First-principles data

Crystal	Space group	Case	expt.	Theory	Remark	Result
orthorhombic gold dioxide	Cmcm	(001)-plane biaxial strain: +1.5%	-	LDA	-	density of states within about 0.2 eV of the Fermi level 0.751 states/eV per atom
TiTaRuCo	P4mm	-	-	r²SCAN	-	density of states within about 0.2 eV of the Fermi level 0.480 states/eV per atom; mean Fermi velocity 3.531 10⁵ m/s; spin polarisation near the Fermi level 46.92 %; largest spin moment on one atom 1.609 μB
TaMoSe3Te	-	ultrathin sheet, biaxial strain ε_∥ = -1%	-	WC	-	density of states within about 0.2 eV of the Fermi level 0.597 states/eV per atom
Zn4P2S	P4/mmm	-	-	PBE	doubtful	density of states within about 0.2 eV of the Fermi level 0.293 states/eV per atom
monoclinic Ni2Cu3	C2/m	(001)-plane biaxial strain: -1.2%	-	r²SCAN	doubtful	density of states within about 0.2 eV of the Fermi level 0.700 states/eV per atom
cubic Fe3Ga	Pm-3m	constrained to the Fe3Si lattice	unstrained Fe3Ga (Fm-3m): ordered moment = 2.18 μB (for Fe, 298 K, site D)	PBE	-	density of states within about 0.2 eV of the Fermi level 0.541 states/eV per atom; mean Fermi velocity 2.758 10⁵ m/s; spin polarisation near the Fermi level 0.12 %; largest spin moment on one atom 2.285 μB
cubic nickel	Fm-3m	pressure: 3 GPa	Ni (Fm-3m): product of resistivity and mean free path = 18.3 10⁻¹⁶ Ω m² (film, 295 K, by Fuchs' model, Fuchs-Sondheimer fit of resistivity against thickness); Ni (Fm-3m) at ambient pressure: ordered moment = 0.62 μB (for Ni, neutron scattering), plasma energy = 4.9 eV	PBEsol	-	density of states within about 0.2 eV of the Fermi level 1.604 states/eV per atom; mean Fermi velocity 2.956 10⁵ m/s; spin polarisation near the Fermi level -79.19 %; largest spin moment on one atom 0.657 μB; Drude plasma energy (mean over directions) 7.429 eV; resistivity times mean free path, ρλ (mean over directions) 3.825 10⁻¹⁶ Ω m²
hexagonal MoNbSe4	P-6m2	(0001)-plane biaxial strain: +0.8%	-	GFN1-xTB (tight binding)	-	density of states within about 0.2 eV of the Fermi level 0.819 states/eV per atom; energy relative to the unstrained cell 1.158 meV/atom; mean in-plane stress, positive in tension 1.074 GPa
Ti2V2CN	I-4m2	-	-	PBE	-	density of states within about 0.2 eV of the Fermi level 0.603 states/eV per atom
HfZrN2	P-6m2	-	-	LDA	-	density of states within about 0.2 eV of the Fermi level 0.270 states/eV per atom
rhombohedral VAlO3	R32	+3% strain along the [11-20] axis, no transverse cell relaxation	-	PBEsol	-	density of states within about 0.2 eV of the Fermi level 0.498 states/eV per atom; spin polarisation near the Fermi level 100 %; largest spin moment on one atom 1.471 μB; energy relative to the unstrained cell 9.785 meV/atom; uniaxial stress, positive in tension 11.29 GPa
tetragonal ZrSnS4	P-4m2	pressure: 1 GPa	-	PBEsol	doubtful	density of states within about 0.2 eV of the Fermi level 0.110 states/eV per atom
Cu	Fm-3m	at 16 GPa	Cu (Fm-3m) at ambient pressure: melting point = 1083 °C, or 1356 K (annealed)	PBEsol	-	density of states within about 0.2 eV of the Fermi level 0.281 states/eV per atom; mean Fermi velocity 11.23 10⁵ m/s; melting point 1963 K
trigonal SnSeTe	P3m1	constrained to the PtSeTe lattice	-	PBE	-	density of states within about 0.2 eV of the Fermi level 0.377 states/eV per atom; mean Fermi velocity 9.724 10⁵ m/s
TaGe2	I4/mmm	+3% uniaxial strain along [100]	-	LDA (VWN)	-	density of states within about 0.2 eV of the Fermi level 0.272 states/eV per atom; mean Fermi velocity 7.882 10⁵ m/s
cubic AgFeNiAl	F-43m	-	-	PBEsol	doubtful	density of states within about 0.2 eV of the Fermi level 0.750 states/eV per atom; spin polarisation near the Fermi level -51.94 %
hexagonal Mg7Li	P-6m2	-	-	PBEsol	-	density of states within about 0.2 eV of the Fermi level 0.387 states/eV per atom
trigonal EuCd2P2	P-3m1	pressure: 6 GPa	-	LDA	doubtful	density of states within about 0.2 eV of the Fermi level 0.208 states/eV per atom; spin polarisation near the Fermi level 85.20 %
monoclinic SrNb2C2	P2/m	(001)-plane biaxial strain: -3%	-	r²SCAN	-	density of states within about 0.2 eV of the Fermi level 0.585 states/eV per atom; energy relative to the unstrained cell 20.20 meV/atom; mean in-plane stress, positive in tension -5.872 GPa
tetragonal cadmium monoantimonide	P4/mmm	constrained to the InSb lattice	-	PBEsol	-	density of states within about 0.2 eV of the Fermi level 0.489 states/eV per atom
rhombohedral FePtPdNi	R3m	(10-10)-plane biaxial strain: -2%	-	vdW-DF-cx	-	density of states within about 0.2 eV of the Fermi level 1.005 states/eV per atom; mean Fermi velocity 3.392 10⁵ m/s; spin polarisation near the Fermi level -42.52 %; largest spin moment on one atom 2.775 μB
rhombohedral Ru2Ir2Co	R3m	uniaxially strained by +3% along [0001]	-	BLYP	-	density of states within about 0.2 eV of the Fermi level 1.146 states/eV per atom; spin polarisation near the Fermi level -10.21 %; largest spin moment on one atom 1.409 μB
ZnGeSi2N4	I-4	at 8 GPa	-	PBEsol	-	density of states within about 0.2 eV of the Fermi level 0.101 states/eV per atom
cubic Ga4O	P-43m	-	-	rev-vdW-DF2	-	density of states within about 0.2 eV of the Fermi level 0.632 states/eV per atom
tetragonal rhodium(IV) oxide	I4_1/amd	-	-	BLYP	-	density of states within about 0.2 eV of the Fermi level 0.835 states/eV per atom; energy relative to the rutile structure 172.3 meV/atom
tetragonal Sr2BiTaO6	P4/mmm	-	-	r²SCAN	-	density of states within about 0.2 eV of the Fermi level 0.088 states/eV per atom
trigonal Pb4C3Ge	P3m1	-	-	rVV10	-	density of states within about 0.2 eV of the Fermi level 0.326 states/eV per atom
Au2AgIn	Pmm2	-	-	WC	-	density of states within about 0.2 eV of the Fermi level 0.263 states/eV per atom; mean Fermi velocity 11.54 10⁵ m/s
Fe2Pt3Co3	P-4m2	-	-	PBE	-	density of states within about 0.2 eV of the Fermi level 0.814 states/eV per atom; spin polarisation near the Fermi level -55.30 %; largest spin moment on one atom 2.987 μB
TaWCN	R3m	-	-	PBE	-	density of states within about 0.2 eV of the Fermi level 0.314 states/eV per atom; mean Fermi velocity 6.768 10⁵ m/s
trigonal Ge2SbGaTe5	P3m1	pressure: 2 GPa	-	rSCAN	-	density of states within about 0.2 eV of the Fermi level 0.237 states/eV per atom
rutile tungsten(IV) oxide	-	-	-	r²SCAN	-	density of states within about 0.2 eV of the Fermi level 0.231 states/eV per atom